RuCoCu, (10-10) film, about 9 Å thick, with Ni for the outermost Cu
functional: HISS
calculated band gap: 0.00 eV

TiS₂ (I4₁/amd)
functional: DFT (PBEsol)
a: 6.811 angstrom
c lattice constant: 9.602 angstrom

Mo₂SiGe₃ (Cm), (010) surface plane, 6.5 Å thick layer
functional: DFT-LDA
workfunction: 4.84 eV

Mg₂LaZn₄ (I4/mmm), (100) surface plane, 3.5 Å thick layer
functional: optB88-vdW
specific surface energy: 1.35 J m⁻²

K₃InBr₄ (I4/mmm), (100) surface plane, 13.1 Å thick layer
functional: HSE03
calculated band gap: 3.44 eV

V₂WMoS₈ (P6̄m2), neutral Mo on the vanadium site, 36 atoms per supercell, pure elements as reference
functional: optPBE-vdW
remark: doubtful: it includes the strain energy of another functional's geometry
energy of formation: 0.26 eV

ZrNbAlC (P3̄m1), Sn atom occupying an Al lattice site, substituted fraction x = 1/8
functional: HSE12
near-Fermi-level density of states (DOS, window half-width ≈ 0.4 eV): 0.262 states/eV per atom

CmCl₃ (P6₃/m), (101̄0) surface plane, 19.1 Å thick layer
functional: DFT (PBEsol)
mean nearest-neighbour distance: 2.818 angstrom
separation of the film's two opposite outermost atomic planes: 17.96 angstrom
shortest nearest-neighbor distance: 2.761 angstrom

NbIr2Cu (I4/mmm), (100) surface, 5.9 Å film
functional: HSE06 hybrid DFT
near-Fermi-level density of states (DOS, window half-width ≈ 0.2 eV): 0.675 states/eV per atom

ferroelectric LiNbO₃, Pt atom occupying a Li lattice site, substituted fraction x = 1/14
functional: WC
net spin magnetisation per cell: 1 Bohr magnetons
maximum local spin moment: 0.694 Bohr magnetons

Cu3AsSe4 (Pmn21)
functional: DFT-LDA
remark: doubtful: it includes the strain energy of another functional's geometry
formation energy from the elements: -0.11 eV atom⁻¹
experiment: Cu3AsSe4 (I-42m): formation enthalpy -150 kJ/mol (at 298 K, by electromotive force measurements)

PtV2Te6, neutral Te vacancy (next to 1 Pt and 2 V) in a sheet, 27-atom cell, from the pure elements
functional: r2SCAN meta-GGA
energy of formation: 1.21 eV